Within rMS-RPBEl, Hf4C3S [Cmmm] is found to have a volume of 13.6 Å³ per atom. monoclinic CuAg₄Co₃ [P2/m] (+0.5% biaxial strain in the (001) plane) was studied in PET-OMat-S (machine-learned potential), where its volume equals 14.7 Å³ per atom. Within MACE-MPA-0 (machine-learned potential), tetragonal Co₅Sc₄Mg [P4/mmm] is found to have a formation energy of -0.25 eV per atom. orthorhombic GaAgAu₄ [Cmmm] was studied in hybrid DFT (HSE06), where its volume equals 17.3 Å³ per atom. Within rVV10, monoclinic Ni₂VTe₆ [C2/m] (at 1.5 GPa) is found to have a volume of 25.1 Å³ per atom. In the lab, NaNCO (R3m) at ambient pressure shows a volume of 13.93 Å³/atom (diffraction). Within CHGNet 0.3.0 (machine-learned potential), NaNCO [R3m] (at 4 GPa) is found to have a volume of 12.6 Å³ per atom. Within r2SCAN+D3(BJ), trigonal Sn₅SSe₅Te₄ [P3m1] (+1% biaxial strain in the (0001) plane) is found to have a lattice constant a of 3.957 Å, a lattice constant c of 31.66 Å, a density of 5.921 g/cm³, a mean distance to the nearest neighbour of 2.795 Å, a shortest distance from Te to its first shell of neighbours of 2.899 Å and a longest distance from Te to its first shell of neighbours of 2.915 Å. Measurements on C2H12N12O4 (C2/c) find a = 20.62, b = 4.31, c = 15.051 Å (173 K, X-ray diffraction, on the paper's own axes). Within HSE06+D3, monoclinic C₂H₁₂N₁₂O₄ [C2/c] (at 3 GPa) is found to have a lattice constant a of 19.96 Å, a lattice constant b of 4.064 Å, a lattice constant c of 14.55 Å, a density of 1.795 g/cm³, a mean distance to the nearest neighbour of 1.130 Å and a shortest distance from O to its first shell of neighbours of 0.987 Å.